* chalcopyrite CuInS2 (space group I-42d): PET-MAD-S 1.6 (machine-learned potential) ΔE_f -0.66 eV/atom; vs observed: formation enthalpy -221.7 kJ/mol, or -0.5744 eV/atom
* rhombohedral Mg4Zn3O7 (space group R-3m): DFT (LDA) (remark: doubtful: it includes the strain energy of another functional's geometry) ΔE_f -2.55 eV/atom
* orthorhombic LiAlSe2 (space group Pna2_1): rSCAN (remark: doubtful: it includes the strain energy of another functional's geometry) ΔE_f -1.27 eV/atom
* SnCdO2 (space group Cm), Cm order with 100% unlike pairs: MACE-MPA-0 (machine-learned potential) ΔE_f -1.33 eV/atom
* cubic Ag3SbO4 (space group P-43n): SevenNet-l3i5 (machine-learned potential) ΔE_f -0.55 eV/atom
* orthorhombic RhCo3 (space group Cmmm): DFT (r2SCAN) (remark: doubtful: it includes the strain energy of another functional's geometry) ΔE_f 0.01 eV/atom
* rhombohedral AlBNAs (space group R3m): PET-MAD-S 1.6 (machine-learned potential) ΔE_f -0.28 eV/atom
* rhombohedral WHfCAl (space group R3m): MACE-MPA-0 (machine-learned potential) ΔE_f -0.37 eV/atom
* cubic AgCuNiAl (space group F-43m): DFT (LDA) ΔE_f -0.17 eV/atom
* TiC (space group P63/mmc): PET-MAD-S 1.6 (machine-learned potential) ΔE_f -0.78 eV/atom; vs observed: TiC (NaCl type, Fm-3m): formation enthalpy -0.95401 eV/atom (298 K)
* rhombohedral TiNbAl2 (space group R-3m): PET-OMat-S (machine-learned potential) ΔE_f -0.15 eV/atom
* tetragonal PtIr3Si4 (space group P4mm): DFT-PBEsol (remark: doubtful: it includes the strain energy of another functional's geometry) ΔE_f -0.53 eV/atom
* orthorhombic CdTiO3 (space group Imma): DFT (LDA) ΔE_f -2.52 eV/atom; vs observed: CdTiO3 (R-3): formation enthalpy -1231 kJ/mol (298 K, Barin's thermochemical tables)
* tetragonal MnFeNi6 (space group P4/mmm): vdW-DF (remark: doubtful: it includes the strain energy of another functional's geometry) ΔE_f -0.07 eV/atom
* Pt3Cd7 (space group Im-3m): PET-OMAD-S (machine-learned potential) ΔE_f -0.19 eV/atom
* RbLiTa2O6 (space group P4/mmm): SevenNet-0 (machine-learned potential) ΔE_f -2.59 eV/atom
* trigonal HfNb2CN2 (space group P3m1): SCAN (remark: doubtful: it includes the strain energy of another functional's geometry) ΔE_f -1.22 eV/atom
* EuTl2 (space group P63/mmc): MACE-MPA-0 (machine-learned potential) ΔE_f -0.33 eV/atom
* cubic Fe3GaN (space group Pm-3m): DFT-PBE ΔE_f -0.17 eV/atom
* monoclinic ordered Hf0.375Zr0.375Ti0.25O2 (space group C2): SevenNet-l3i5 (machine-learned potential) ΔE_f -3.31 eV/atom
* rhombohedral SrSnPCl (space group R3m): revTPSS (remark: doubtful: it includes the strain energy of another functional's geometry) ΔE_f -1.23 eV/atom
* monoclinic ordered Cd0.5Hg0.5Se0.25Te0.75 (space group Cm): DFT (LDA) (remark: doubtful: it includes the strain energy of another functional's geometry) ΔE_f -0.21 eV/atom
* HfPd5 (space group F-43m): DFT-PBE ΔE_f -0.40 eV/atom
* cubic Ca3ZnO4 (space group Pm-3m): DFT (r2SCAN) ΔE_f -2.75 eV/atom